| Crystal | Space group | Case | Functional | Remark | Result | experimental value |
|---|---|---|---|---|---|---|
| monoclinic InGa5N6 | Pm | - | PET-MAD-S 1.6 (machine-learned potential) | - | E_f -0.5 eV atom⁻¹ | - |
| tetragonal Pb3ZrTi2O9 | P4mm | In-for-Pb substitution (site 3 of 3), 1 out of 6 | PBE | - | cell parameter a 3.896 Å; c-axis length 14.28 Å; mean dopant–neighbour distance over the 4 closest atoms 2.363 Å; lattice volume change on a per-atom basis -0.008 % | - |
| trigonal Pt4Te5S3 | P3m1 | - | r2SCAN+D3(BJ) | - | theoretical bandgap energy 0.0 eV | - |
| rhombohedral Cs2Al2SO3 | R-3m | - | PBE | doubtful: the cell and its end members may not have kept one structure | ΔH_mix relative to CsAlO2 (Fd-3m) and CsAlS2 (Fd-3m) -50.01 meV/atom | - |
| rhombohedral AgBiAsI | R3m | (11-20) slab, slab thickness = 8.3 Å | PET-OMat-S (machine-learned potential) | doubtful: the cells may differ in a second way, such as a distortion that only some of them made, so their differences needn't come from the stated change | surface energy per unit area 0.2 J/m² | - |
| tetragonal FeCoNi | I4mm | (100) slab, slab thickness = 4.9 Å | r²SCAN | - | WF 4.5 eV | - |
| hexagonal CdTe | - | (10-10) slab, slab thickness = 16.1 Å | PW91 | doubtful: it includes the strain energy of another functional's geometry | surface energy per unit area 0.3 J/m² | - |
| tetragonal TiVC2 | P4/mmm | - | SevenNet-l3i5 (machine-learned potential) | - | volume per atom 10 Å³/atom | - |
| galena (PbS) | Fm-3m | (001) slab, slab thickness = 9.0 Å | PBE | - | ⟨dNN⟩ 2.900 Å; separation of the film's two opposite outermost atomic planes 5.833 Å; minimum nearest-neighbour distance 2.884 Å | - |
| wolframite InTaO4 | P2/c | (001) surface, 5.2 Å film | HSE06@PBE | - | ionisation energy 8.1 eV | - |
| HfPtSe3Te | - | P substituting for Te (next to 1 Hf and 2 Pt) in a sheet, 16.7% P | revPBE | doubtful | WF 4.9 eV | - |
| O'3-NaNiO2 | C2/m | (100) surface, 10.1 Å film | PBEsol | - | density of states within about 0.2 eV of the Fermi energy 0.239 states/eV per atom; highest spin moment of any atom 0.691 μB | - |
| rhombohedral In2Al3Sb5 | R3m | (11-20) slab, slab thickness = 4.5 Å | PBE | - | surface energy per unit area 0.4 J/m² | - |
| trigonal Ga2AlAs3 | P3m1 | - | PET-MAD-S 1.6 (machine-learned potential) | - | volume per atom 23 Å³/atom | - |
| trigonal PdNi2 | P-3m1 | - | SevenNet-l3i5 (machine-learned potential) | - | K0 174 GPa | - |
| monoclinic Sb2SSeI2 | P2_1/m | neutral Se on the S site, 24-atom cell, μi = μi(pure element) | PBE+D3(BJ) | - | E_form 0.2 eV | - |
| monoclinic CrPd3Co2O6 | C2/m | (010) slab, slab thickness = 4.3 Å | PBEsol | - | theoretical bandgap energy 0.0 eV | - |
| tetragonal MnCoNi6 | P4/mmm | - | PBEsol | - | density of states within about 0.4 eV of the Fermi energy 1.200 states/eV per atom; spin polarisation near the Fermi level -43.18 %; highest spin moment of any atom 3.116 μB | - |
| cubic PbNbO3 | Pm-3m | - | r2SCAN+rVV10 | - | theoretical bandgap energy 0.0 eV | - |
| trigonal Hf3ZrSe8 | P-3m1 | - | HSE06@PBE | - | theoretical direct band gap 1.106 eV | - |
| cubic RbBr | Pm-3m | (110) slab, slab thickness = 22.4 Å | RPBE | doubtful: it includes the strain energy of another functional's geometry | surface energy per unit area 0.0 J/m² | - |
| rhombohedral InAlPAs | R3m | - | LDA | - | cell parameter a 4.047 Å; c-axis length 19.95 Å | - |
| orthorhombic CrI2 | Cmc2_1 | - | LDA | doubtful | volume per atom 30 Å³/atom | volume 33.43 Å³/atom (diffraction) |
| TaC | F-43m | (110) surface, 3.4 Å film | SevenNet-l3i5 (machine-learned potential) | - | surface energy per unit area 2.0 J/m² | TaC (phase not stated): mean surface energy 1.29 J/m² (1373 K) |
| rhombohedral Sb2S3 | R-3m | 2D sheet, 3 ML | PBE+D3 | - | theoretical direct band gap 0.411 eV | bulk Sb2S3 (Pnma): smallest direct gap 1.72 eV (single crystal, direct, optical absorption) |
| Au2AgSn | Cmcm | (001) surface, 9.9 Å film | PBEsol | - | ⟨dNN⟩ 2.890 Å; separation of the film's two opposite outermost atomic planes 7.368 Å; minimum nearest-neighbour distance 2.873 Å | - |
| hexagonal-diamond Ge | P63/mmc | (11-20) surface, 10.0 Å film, hydrogen-capped | r²SCAN | doubtful: it includes the strain energy of another functional's geometry | surface energy γ relative to the bulk crystal and gas-phase H2 0.371 J/m² | - |
| C16 Zr2Ni | I4/mcm | - | PET-OMAD-S (machine-learned potential) | - | volume per atom 18 Å³/atom | volume 18.32 Å³/atom (diffraction) |
| trigonal TaNbC2 | P3m1 | vanadium-for-Ta substitution, 1 out of 9 | PBEsol | - | density of states within about 0.4 eV of the Fermi energy 0.746 states/eV per atom | - |
| trigonal WMoTe4 | P-3m1 | vanadium-for-Mo substitution, 1 out of 6 | rev-vdW-DF2 | doubtful: the moment doesn't fit the electron count, so bands are partly filled on this k-mesh | theoretical max. energy gap near EF 0.529 eV; theoretical energy gap between occupied and unoccupied states 0.000 eV | - |
| Bi2OS2 | P4/nmm | - | PBE+D3(BJ) | - | cell parameter a 3.950 Å; c-axis length 13.86 Å; D_calc 7.651 g/cm^3; ⟨dNN⟩ 2.508 Å; average interlayer spacing 13.86 Å | a = 3.961, c = 13.802 Å (tetragonal layered, CeOBiS2 type, 300 K, synchrotron powder XRD) |
| monoclinic Ga2AsI | Cm | 2D sheet, 1 ML | PET-MAD-S 1.6 (machine-learned potential) | doubtful: it includes the strain energy of another functional's geometry | E_f -0.2 eV atom⁻¹ | - |